GaAl₃BP₅ in R3m, -1% biaxial strain parallel to (0001)
functional: PBEsol
mean atomic volume: 18.3 Å³ per atom

BeCd5Se2Te4 in P3m1
functional: LC-ωPBE
calculated min. direct gap: 5.504 eV

Bi₃SbSe₄Te₂ in Cm
functional: r2SCAN+D3(BJ)
ΔE_f: -0.34 eV per atom

Sn₆STe₅ in P3̄m1, under 1 GPa pressure
functional: PET-OMat-S (machine-learned potential)
mean atomic volume: 30.7 Å³ per atom

Mg₄AuGa in I422
functional: PBEsol
lowest Γ-point phonon frequency excluding acoustic modes (imaginary reported as negative): 91.15 1/cm

ZrHfGe₂O₈ in Immm, under 5 GPa pressure
functional: HSE06
mean atomic volume: 10.8 Å³ per atom

HfTi₃CN₃ in Pm3̄m, using the HfZr₃CN₃ cell parameters
functional: LDA
density of states within about 0.2 eV of the Fermi energy: 0.424 states/eV per atom

Pd₂PtAl₃ in P4/mmm
functional: PBEsol
bulk modulus B_0: 180 GPa

Mn₃AgN in P4̄m2
functional: r2SCAN
mean atomic volume: 13.1 Å³ per atom
experimental value: Mn3AgN (Pm-3m): volume 12.99 Å³/atom (diffraction)

SbSeO in I4/mmm
functional: r2SCAN
remark: without LO-TO splitting
ω_max(Γ): 382 1/cm

BaSrAu₄ in C2/m
functional: LDA
density of states within about 0.4 eV of the Fermi energy: 0.360 states/eV per atom

NaZnSH in R3̄m
functional: PBEsol
remark: without LO-TO splitting
ω_max(Γ): 1630 1/cm

NbAl5 in P6322
functional: PBEsol
ΔE_f: -0.21 eV per atom

SrAgAsO4 in Cmcm
functional: HSE06
ΔE_f: -1.72 eV per atom

CsAu2RhCl6 in R-3, at 6 GPa
functional: SevenNet-0 (machine-learned potential)
remark: without LO-TO splitting
ω_max(Γ): 321 1/cm

antimonselite (Sb₂Se₃)
functional: PET-OMat-S+D3(BJ) (machine-learned potential)
mean atomic volume: 26.4 Å³ per atom
experimental value: volume 27.09 Å³/atom (diffraction)

Fr₆Te₂SeS in P3
functional: r2SCAN+rVV10
ΔE_f: -1.17 eV per atom

InGaSe₂ in P3m1, under 1.5 GPa pressure
functional: PET-MAD-S 1.6+D3(BJ) (machine-learned potential)
mean atomic volume: 25.6 Å³ per atom

MnZnGa in P4/nmm
functional: PBEsol
density of states within about 0.2 eV of the Fermi energy: 0.599 states/eV per atom
spin polarisation in the vicinity of the Fermi level: -30.88 %
largest single-site spin moment (m_max): 2.412 μ_B

CaAgAs in I4/mmm
functional: PBEsol
density of states within about 0.2 eV of the Fermi energy: 0.457 states/eV per atom

Cd₅PbSe₆ in C2/m
functional: PET-OMAD-S (machine-learned potential)
mean atomic volume: 23.3 Å³ per atom

MgCr2O5 in Cmcm
functional: AM05
density of states within about 0.4 eV of the Fermi energy: 0.356 states/eV per atom
spin polarisation in the vicinity of the Fermi level: 89.09 %
largest single-site spin moment (m_max): 1.931 μ_B

CaMoB4 in P6/mmm
functional: r2SCAN+rVV10
ΔE_f: -0.41 eV per atom

Sr₃SSe₂ in P3̄m1, under 2 GPa pressure
functional: r2SCAN
static ε_r: 9.9

Al₄GaNAs₄ in I4̄
functional: PBEsol
reciprocal of the direction-averaged inverse hole effective mass: 0.692 mₑ
modulus of rigidity (Hill average): 46.93 GPa
Hill Young's modulus E_H: 119.5 GPa
elastic modulus C11: 139.8 GPa
elastic modulus C12: 55.23 GPa

CaPb₂Br₅Cl in Cm
functional: LDA
remark: doubtful: it includes the strain energy of another functional's geometry
ΔE_f: -1.59 eV per atom

Sn₂Cd₃SSe₄ in R3m
functional: PET-OMat-S (machine-learned potential)
remark: without LO-TO splitting
ω_max(Γ): 188 1/cm

Hg₆S₅Te in P3m1
functional: PBEsol
remark: without LO-TO splitting
ω_max(Γ): 278 1/cm

SrGeF₆ in Fm3̄m, +2.4% (111) biaxial strain, out-of-plane dimension fixed
functional: r2SCAN+SOC
calculated band gap E_g: 7.05 eV

CsRb2Ir3Se6 in Cm
functional: PBEsol
remark: doubtful
electron effective mass m*: 0.35 mₑ

KTlO2 in P63/mmc
functional: LDA
mean atomic volume: 15.1 Å³ per atom

SrAu₂Te₂ in P3̄m1
functional: rev-vdW-DF2
bulk modulus B_0: 38 GPa